Calculated properties

zinc-blende gallium bismuthide [F-43m, #216] (under an applied pressure of 1 GPa) was studied in DFT-LDA, where its mean atomic volume equals 30.6 Å3/atom.
Al2PtTi [Fm-3m, #225] (+1% strain applied along the [110] axis) was studied in LAK, where its electronic density of states near the Fermi level (within about 0.2 eV) equals 0.398 states/eV per atom, its average electron speed at the Fermi level equals 4.867 10⁵ m/s, its spin polarization ratio near the Fermi energy equals 78.53 % and its highest spin moment of any atom equals 1.581 μB.
Pb2ZrTiO6 [I4mm] (-2.4% biaxial strain in the (001) plane) was studied in GGA-PBEsol, where its mean atomic volume equals 13.4 Å3/atom.
Within GGA-PBE, chromium(VI) oxide [Ama2, #40] (-2.4% equibiaxial strain in (001)) (remark: doubtful: the k-points may have missed a band edge, or a crossing of bands) is found to have an effective mass of electrons of 6.01 mₑ.
Within GGA-PBE, AlScSi2O7 [C2] is found to have a calculated minimum direct energy gap of 4.816 eV.
Within GGA-PBE, dihafnium nitride [P42/mnm, #136] (+2% equibiaxial strain in (001)) is found to have an electronic density of states near the Fermi level (within about 0.2 eV) of 0.412 states/eV per atom.
Within PET-OMat-S (machine-learned potential), GaSc2Y3N6 [P2/m, #10] is found to have a frequency of the lowest Γ-point optical mode (negative values denote imaginary frequencies) of -85.27 1/cm.
ordered Al0.75In0.25N [R-3m, #166] (under an applied pressure of 20 GPa) was studied in PET-OMat-S+D3(BJ) (machine-learned potential), where its mean atomic volume equals 8.6 Å3/atom.
Within vdW-DF-C09, wurtzite Si0.5Ge0.5 [P63mc, #186] (uniaxial strain ∥ [11-20]: -4.5%, transverse dimensions constant) is found to have a frequency of the lowest Γ-point optical mode (negative values denote imaginary frequencies) of 65.99 1/cm.
Within GFN1-xTB (tight binding), ordered Ge0.4375Si0.5625 [P3m1, #156] is found to have a mean atomic volume of 22.9 Å3/atom.
Within GGA-PBEsol, YRu2Si2 [I4/mmm] (at 4 GPa) is found to have a frequency of the lowest Γ-point optical mode (negative values denote imaginary frequencies) of 150.0 1/cm.
Within GGA-PBEsol, InV3N4 [Pm-3m, #221] (remark: not the ground state) is found to have a total magnetic moment per atom of 0.45 Bohr magnetons per atom.
Within DFT-LDA, ordered MoS0.25Se1.75 [Cm, #8] (+0.8% equibiaxial strain in (100)) is found to have a calculated Eg of 0.65 eV.
ordered Zr1.5Ti0.5N [Pm, #6] was studied in PET-MAD-S 1.6 (machine-learned potential), where its mean atomic volume equals 15.1 Å3/atom.
beta-nickel diarsenide (+2.4% equibiaxial strain in (001)) was studied in GGA-PBEsol, where its mean atomic volume equals 16.4 Å3/atom. In experiments on unstrained NiAs2 (Pnnm), the volume is 16.29 Å³/atom (diffraction).
niobium mononitride [Fm-3m, #225] (under an applied pressure of 9 GPa) was studied in revPBE, where its DOS at the Fermi level equals 0.466 states/eV per atom and its average electron speed at the Fermi level equals 8.390 10⁵ m/s.
ordered In1.5Al0.5O3 [R3, #146] (-1.6% equibiaxial strain in (0001)) was studied in DFT-LDA, where its calculated Eg equals 2.03 eV.
Within PET-OMAD-S+D3(BJ) (machine-learned potential), BiNaSSe [I41md, #109] (-1.5% biaxial strain parallel to (110), zero out-of-plane strain) is found to have a strain energy per atom of 3.798 meV/atom and a half-trace of the in-plane stress tensor (compression negative) of -1.838 GPa.
Within DFT-LDA, PdPtSe2S2 [P-1, #2] is found to have a calculated minimum direct energy gap of 0.718 eV.
Al2GaInS6 [R3, #146] was studied in MACE-MPA-0 (machine-learned potential), where its formation enthalpy equals -0.73 eV per atom.
Ti3WSi2Ge2 [Pm, #6] was studied in rSCAN, where its electronic density of states near the Fermi level (within about 0.2 eV) equals 0.484 states/eV per atom.
InGaAl2O6 [R3] (+1% uniaxial strain along [0001]) was studied in GGA-PBEsol, where its calculated minimum direct energy gap equals 3.358 eV.
Within DFT-LDA, NaCl-type barium sulphide is found to have a calculated minimum direct energy gap of 1.962 eV. As measured, BaS (Fm-3m) has a smallest direct gap of 3.94 eV (NaCl structure, 2 K, at X).
A sheet of tungsten telluride (-1.6% in-plane biaxial strain) was studied in GGA-PBEsol, where its electron work function equals 4.30 eV.